Simulation summary

HSE gives orthorhombic LaTaO4 (+3% biaxial strain in the (100) plane, other dimensions held) an average distance from each atom to its closest neighbor of 2.037 angstrom, a shortest La–neighbor distance in the first coordination shell of 2.410 angstrom and a d_max from La to its first coordination shell of 3.204 angstrom.

LAK predicts that ScGaAlN3 [Imm2] has a direction-averaged hole mass mh (harmonic mean) of 0.533 m_0.

HISS gives Ti2CSi [P6_3/mmc] (+1.5% biaxial strain in the (0001) plane) a V/N of 12.8 Å³/atom.

GFN1-xTB (tight binding) gives Al5P4Sb [Imm2] a Debye temperature from elastic constants of 408.3 K.

GGA-PBEsol gives SrScZn4 [Pmmm] (on the lattice of CaScZn4) an average distance from each atom to its closest neighbor of 2.620 angstrom and a mean bond length between the Sr site and its 14 nearest neighbours of 3.117 angstrom.

In experiments on Ba3B2Ti3O12 (P-62m), a = 8.738, c = 3.942 Å (diffraction). r²SCAN gives Ba3B2Ti3O12 [P-62m] a lattice constant a of 8.799 angstrom, a unit-cell parameter c of 3.814 angstrom, a theoretical density of 4.995 g/cm^3 and an average distance from each atom to its closest neighbor of 1.807 angstrom.

r²SCAN predicts that Fr2CsK3Br6 [C2/m] (remark: without LO-TO splitting) has a highest phonon wavenumber at q = 0 (without LO–TO splitting) of 117 cm^-1.

PET-OMat-S (machine-learned potential) gives Ag2ZnSnS4 [I-42m] a formation energy per atom of -0.39 eV/atom.

WC gives NbVF6 [I4/mmm] (+3% biaxial strain in the (001) plane) a density of electronic states g(E) within roughly 0.4 eV on either side of the Fermi level of 0.496 states/eV per atom and a maximum local spin moment of 2.390 μ_B.

PBEsol+DMFT gives TiP-type MoC a maximum long-time d-shell magnetic moment in the paramagnetic phase of 0.116 μ_B, a highest instantaneous on-site magnetic moment of the d electrons of 1.727 μ_B and a m*/m_band of 1.092.

r2SCAN+D3(BJ) predicts that Na2AgNbO4 [I-42m] has a formation energy per atom of -2.01 eV/atom.

WC predicts that TiMoRu3Co3 [P4mm] has a density of electronic states g(E) within roughly 0.2 eV on either side of the Fermi level of 1.159 states/eV per atom.

CAM-B3LYP predicts that SnSi3 [Pmmn] (-4.5% uniaxial strain along [010], other dimensions held) has a computed min. direct gap of 3.477 eV.

GGA-PBEsol gives YAgSe2 [Pmm2] a computed electronic band gap of 0.00 eV.

HSE predicts that Y6AlGaSe4 [C2/m] (+1% biaxial strain in the (001) plane) has a density of electronic states g(E) within roughly 0.4 eV on either side of the Fermi level of 0.194 states/eV per atom, an E_strained − E_unstrained of 1.731 meV/atom and an average in-plane stress (tensile positive) of 1.095 GPa.

r2SCAN+SOC gives CoNiGa2 [P4/mmm] a net magnetization of 0.28 μB/atom.